Calculated properties

Crystal & Symmetry & System & Functional & Remark & Result & measured \\
\hline
monoclinic LiPS$_{3}$ & C2/m, No. 12 & neutral antisite S on the Li sublattice (S$_{\mathrm{Li}}$), supercell of 30 atoms & GGA-PBE & doubtful: the moment doesn't fit the electron count, so bands are partly filled on this k-mesh & total spin magnetic moment of the cell 0.543 Bohr magnetons; maximum spin magnetic moment on a single atom 0.027 Bohr magnetons & - \\
trigonal tellurium & P3$_{1}$21, No. 152 & (0001) slab, slab thickness = 6.0 Å & HSE & - & EA 5.48 eV & Te (P3121): electron affinity = 4.6 eV \\
monoclinic Mo$_{2}$WS$_{4}$Se$_{2}$ & Cm, No. 8 & sheet, 2 layers thick & PBE+D3(BJ) & - & average nearest-neighbor distance 2.427 Å; thickness t measured between outermost atomic centres 9.669 Å; mean spacing of neighbouring layers 6.181 Å & - \\
rhombohedral Ga$_{2}$PSb & R3m, No. 160 & substitutional Cd impurity at the Ga site (Cd$_{\mathrm{Ga}}$) (next to 1 P and 3 Sb), dopant: Cd, 12.5% & r²SCAN & - & electronic density of states near the Fermi level (within about 0.4 eV) 0.144 states/eV per atom & - \\
monoclinic Ge$_{3}$Si$_{13}$ & Pm, No. 6 & neutral antisite Ge on the Si sublattice (Ge$_{\mathrm{Si}}$) (site 12 of 13), supercell of 32 atoms & LDA & - & calculated largest gap near E$_{F}$ 0.470 eV; calculated ε(lowest unoccupied) − ε(highest occupied) 0.470 eV & - \\
monoclinic Li$_{2}$NaN$_{3}$C$_{3}$O$_{3}$ & Cm, No. 8 & - & GGA-PBEsol & doubtful: it includes the strain energy of another functional's geometry & NaNCO–LiNCO mixing energy (R3m endmembers as reference) 5.936 meV atom⁻¹ & - \\
rhombohedral carbon & R$\bar{3}$m, No. 166 & sheet, 3 layers thick & optB88-vdW & - & electron work function 4.67 eV & C (graphene, P63/mmc): work function = 4.39 eV (monolayer, threshold X-PEEM) \\
LiCa2Mg2B3N6 & Fmmm & - & r²SCAN & - & mass density 2.646 g/cc; average nearest-neighbor distance 1.697 Å; unit cell dimension a 6.856 Å; unit-cell parameter b 9.090 Å; lattice parameter c 10.16 Å; mean bond length at the Ca site for 6-fold coordination 2.574 Å & - \\
tetragonal Ni$_{2}$CoS$_{4}$ & I4$_{1}$/amd, No. 141 & - & PW91 & - & electronic density of states near the Fermi level (within about 0.4 eV) 0.558 states/eV per atom & - \\
cubic Cu$_{4}$I$_{3}$Br & P$\bar{4}$3m, No. 215 & - & PET-MAD-S 1.6 (machine-learned potential) & - & G$_{Hill}$ 14.32 GPa; isotropic Young's modulus in the Voigt–Reuss–Hill (VRH) scheme 39.01 GPa; highest Γ-point phonon frequency of the simulation cell 158.6 cm⁻¹; CuI–CuBr mixing energy (F$\bar{4}$3m endmembers as reference) 5.455 meV atom⁻¹; ν (Hill average) 0.362; longitudinal sound speed in the polycrystalline material 3.410 km/s & - \\
cubic Bi$_{3}$Fe$_{4}$V$_{4}$As & P$\bar{4}$3m, No. 215 & - & GGA-PBEsol & - & volume per atom 15.9 Å^3/atom & - \\
CsICl2 & R-3m & (11-20) surface, 9.0 Å film & LDA & - & ionization potential (IP) 5.83 eV & - \\
chalcopyrite zinc tin phosphide & - & (110) slab, slab thickness = 6.0 Å & GGA-PBEsol & - & average nearest-neighbor distance 2.378 Å; slab thickness between the outermost nuclei 4.419 Å; shortest interatomic distance 2.319 Å & - \\
wurtzite AlN & P63mc & (10-10) surface, 8.1 Å film & GGA-PBEsol & - & surface energy per unit area 2.29 J m⁻² & - \\
SrSbBr & Fdd2 & (100) surface, 4.9 Å film & GGA-PBE & doubtful: the cells may differ in a second way, such as a distortion that only some of them made, so their differences needn't come from the stated change & EA 3.61 eV & - \\
PtMnSe$_{3}$S & - & sheet & WC & - & maximum spin magnetic moment on a single atom 2.982 Bohr magnetons & - \\
GaAlN$_{2}$ & - & sheet & HSE & - & ionization potential (IP) 6.02 eV & - \\
orthorhombic Al$_{2}$GaBP$_{4}$ & Pmm2, No. 25 & substitutional Si impurity at the B site (Si$_{\mathrm{B}}$), 1-in-4 replacement & r²SCAN & - & unit cell dimension a 3.704 Å; unit-cell parameter b 3.758 Å; lattice parameter c 10.61 Å; average bond length at the dopant site (4 nearest neighbors) 2.333 Å; change in average atomic volume 2.198 % & - \\
monoclinic NbTaSc$_{2}$O$_{8}$ & P2, No. 3 & neutral Cu interstitial defect (Cu$_{\mathrm{i}}$), 24-site supercell, all Δμ = 0 relative to the elemental phases & MACE-MPA-0+D3(BJ) (machine-learned potential) & - & formation energy 3.52 eV & - \\
monoclinic Al$_{5}$B$_{2}$P$_{7}$ & Cm, No. 8 & - & PBEsol+D3(BJ) & - & calculated largest gap near E$_{F}$ 0.838 eV; calculated ε(lowest unoccupied) − ε(highest occupied) 0.838 eV & - \\
CoNiGeSi & P21 & - & GGA-PBE & - & ΔH$_{f}$ -0.33 eV atom⁻¹ & - \\
zinc-blende gallium bismuthide & - & (110) slab, slab thickness = 11.2 Å & r²SCAN+rVV10 & - & ionization potential (IP) 4.15 eV & - \\
tetragonal In$_{2}$Ni & I4/mcm, No. 140 & - & r²SCAN & doubtful & electronic density of states near the Fermi level (within about 0.2 eV) 0.439 states/eV per atom & - \\
WMoS3Se & Cm & sheet, 1 layer & HSE06@PBE & doubtful & ionization potential (IP) 6.01 eV & - \\
trigonal Ge$_{5}$Si$_{3}$ & P3m1, No. 156 & neutral Si vacancy (V$_{\mathrm{Si}}$) (site 2 of 3), supercell of 32 atoms & GGA-PBE & - & total spin magnetic moment of the cell 0.001 Bohr magnetons; maximum spin magnetic moment on a single atom 0.000 Bohr magnetons & - \\
trigonal Al$_{10}$MoW & P312, No. 149 & - & EAM (force field) & - & G$_{Hill}$ 20.66 GPa; isotropic Young's modulus in the Voigt–Reuss–Hill (VRH) scheme 56.36 GPa; elastic modulus C$_{11}$ 106.9 GPa; elastic modulus C$_{12}$ 60.80 GPa; elastic modulus C$_{13}$ 45.21 GPa; elastic modulus C$_{33}$ 106.8 GPa & - \\
rhombohedral Si$_{2}$GeSn & R3m, No. 160 & (11$\bar{2}$0) slab, 4.1 Å slab, dangling bonds saturated with H & revPBE & doubtful: it includes the strain energy of another functional's geometry & surface energy referenced to the bulk and molecular H$_{2}$ 0.219 J m⁻² & - \\
B2 cobalt aluminide & Pm$\bar{3}$m, No. 221 & (110) slab, slab thickness = 8.1 Å & EAM (force field) & - & surface energy per unit area 1.16 J m⁻² & - \\
orthorhombic Al$_{8}$Cu$_{4}$Lu & Immm, No. 71 & neutral antisite Al on the Cu sublattice (Al$_{\mathrm{Cu}}$), supercell of 26 atoms & GGA-PBE & - & electronic density of states near the Fermi level (within about 0.4 eV) 0.339 states/eV per atom & - \\
tetragonal BiYSbO$_{4}$Br & I4/mmm, No. 139 & - & MACE-MPA-0+D3(BJ) (machine-learned potential) & - & G$_{Hill}$ 44.32 GPa; isotropic Young's modulus in the Voigt–Reuss–Hill (VRH) scheme 114.2 GPa; highest Γ-point phonon frequency of the simulation cell 547.6 cm⁻¹; YBi$_{2}$O$_{4}$Br–YSb$_{2}$O$_{4}$Br mixing energy (P4/mmm endmembers as reference) -22.15 meV atom⁻¹; ν (Hill average) 0.288; longitudinal sound speed in the polycrystalline material 4.593 km/s & - \\
monoclinic PbSn$_{2}$Si$_{2}$Ge$_{5}$ & C2, No. 5 & - & MACE-MPA-0 (machine-learned potential) & - & G$_{Hill}$ 21.42 GPa; isotropic Young's modulus in the Voigt–Reuss–Hill (VRH) scheme 56.03 GPa; highest Γ-point phonon frequency of the simulation cell 274.2 cm⁻¹; Sn$_{2}$Si$_{3}$Ge$_{5}$–Sn$_{2}$Pb$_{3}$Ge$_{5}$ mixing energy (C2 endmembers as reference) 12.15 meV atom⁻¹ & - \\
SnGeSi & P3m1 & neutral Ge vacancy (next to 1 Ge and 3 Sn), 36-atom cell, from the pure elements & r²SCAN & doubtful: it includes the strain energy of another functional's geometry & formation energy 1.80 eV & - \\